DFT results

According to LDA, a sheet of TaTe2 has an electron work function of 5.16 eV.
At the PW91 level, VO2 (space group P4_2/mnm, tetragonal) (constrained to the NbO2 lattice) shows a magnetization M of 0.33 μB per atom.
According to LAK, an atomically thin sheet of WSSe (remark: doubtful) has a mh* (harmonic average over directions) of 2.591 mₑ.
At the PBE+U level, NiWO4 (space group P2/c) (spins ferromagnetic) shows a magnetization M of 0.33 μB per atom.
According to GFN1-xTB (tight binding), Si3Ge5 (space group Pmm2, orthorhombic) has a frequency of the lowest Γ-point optical mode (negative values denote imaginary frequencies) of 67.31 cm⁻¹.
According to PBE+D3(BJ), Bi4Sb2Te9 (space group C2/m, monoclinic) (uniaxial [010] strain of -4.5%) has a cell volume per atom of 32.4 Å3/atom.
At the PBE level, MgLa2TiO6 (space group P21/c) (+2% uniaxial strain along [100]) shows a longest O bond length in the first coordination shell of 2.117 Å and an average transverse strain of -0.603 %.
Experimentally, NaBr (Fm-3m) has an electronic permittivity of 2.62 (NaCl type) and a refractive index of 1.613 (long-wavelength limit, n infinity). At the r²SCAN+D3(BJ)-ATM level, rock-salt NaBr (space group Fm-3m, cubic) shows an average high-frequency dielectric constant of 2.749, a mean long-wavelength refractive index of 1.658 and a linear birefringence (e-ray index minus o-ray index) of 0.000.
According to PET-OMat-S (machine-learned potential), LaGdH6 (space group R-3m) has a frequency of the lowest Γ-point optical mode (negative values denote imaginary frequencies) of 51.80 cm⁻¹.
According to MACE-MPA-0 (machine-learned potential), Ta6GeSi (space group Pm-3, cubic) has a formation energy per atom of -0.28 eV per atom.
According to r2SCAN, Si3CGe2 (space group P3m1) (-3% biaxial strain in the (0001) plane) has a density of states within about 0.2 eV of the Fermi energy of 0.172 states/eV per atom.
According to PBEsol, Nb2C (space group P-3m1, trigonal) (uniaxial [11-20] strain of +1.5%) has a density of states within about 0.2 eV of the Fermi energy of 0.443 states/eV per atom.
According to rVV10, Li2PbSn (space group P4/mmm, tetragonal) (uniaxial [110] strain of -1.5%) (remark: doubtful: the k-mesh, or the interpolation on it, may be too coarse) has a density of states within about 0.2 eV of the Fermi energy of 0.401 states/eV per atom and a mean Fermi speed of 9.709 10⁵ m/s.
According to r2SCAN, Pb2Si (space group Imm2, orthorhombic) (uniaxial [100] strain of +0.75%) has a cell volume per atom of 33.6 Å3/atom.
At the PBEsol level, ZrNbCN (space group P4/mmm, tetragonal) (biaxial ε∥ = +1.2%, (001) plane) shows a cell volume per atom of 11.7 Å3/atom.
At the PBEsol level, Cd2GeSiO6 (space group R3, rhombohedral) shows a static dielectric constant κ of 13.1.
According to PBE, Li2AgAl (space group Fm-3m, cubic) has an a of 6.288 Å, a mass density of 3.973 g/cm^3 and a ⟨dNN⟩ of 2.723 Å.
According to PBEsol, TiNbO4 (space group Cmmm) (+2% biaxial strain in the (001) plane) has a longest Nb bond length in the first coordination shell of 2.042 Å and a perpendicular strain ε⊥ along the (001) normal of -1.624 %.
At the PBEsol level, Cd3Al2Sn3C2 (space group P-6m2, hexagonal) (P = 3 GPa) shows a theoretical energy band gap of 0.00 eV.
At the PBE+U level, Fe3PO4F3 (space group R3, rhombohedral) shows a formation energy per atom of -2.27 eV per atom.
At the LAK level, ZrTiWSi6 (space group P2) shows a density of states within about 0.2 eV of the Fermi energy of 0.229 states/eV per atom.
According to WC, Mg5Se4Te (space group I-4m2, tetragonal) (remark: doubtful: it includes the strain energy of another functional's geometry) has a formation energy per atom of -1.13 eV per atom.
According to PBEsol, Co2NiAl (space group Pmmm, orthorhombic) has a density of states within about 0.2 eV of the Fermi energy of 1.234 states/eV per atom, a mean Fermi speed of 2.037 10⁵ m/s, a spin polarization near the Fermi level of -66.53 %, a largest on-site spin moment of 1.039 Bohr magnetons, a Drude plasma energy ħω_p averaged over directions of 4.731 eV and a (ρλ)_avg over directions of 8.044 10⁻¹⁶ Ω m².
According to PBEsol, MgCdTe2 (space group I-42d, tetragonal) has a theoretical energy band gap of 1.50 eV.
According to PBE, NaSbSTe (space group Pmm2, orthorhombic) (P = 6 GPa) has a theoretical energy band gap of 0.00 eV.
According to TPSS, TaSi4C5 (space group Cm) (remark: doubtful: it includes the strain energy of another functional's geometry) has a formation energy per atom of -0.16 eV per atom.
At the PBE level, Si5Ge2CSn2 (space group Imm2, orthorhombic) (P = 1.5 GPa) shows a total DOS at the Fermi energy of 0.123 states/eV per atom.
According to PET-OMat-S (machine-learned potential), Cr3TaCN3 (space group P3m1) has a formation energy per atom of -0.48 eV per atom.
According to PET-OMat-S (machine-learned potential), SnO2 (space group P3221) has a stiffness matrix element C44 of 10.29 GPa.
As measured, InP (P63mc) has a band gap of 1.42 eV (nanostructure, 300 K, photoluminescence). According to PBE0@PBE, wurtzite InP (space group P63mc) (+2.4% uniaxial strain along [0001]) has a theoretical energy band gap of 1.82 eV.
According to MACE-MPA-0 (machine-learned potential), TaMo (space group Cmmm) has a cell volume per atom of 16.8 Å3/atom.
According to LDA, TaV2MoSe6 (space group R3) (remark: doubtful) has a formation energy per atom of -0.55 eV per atom.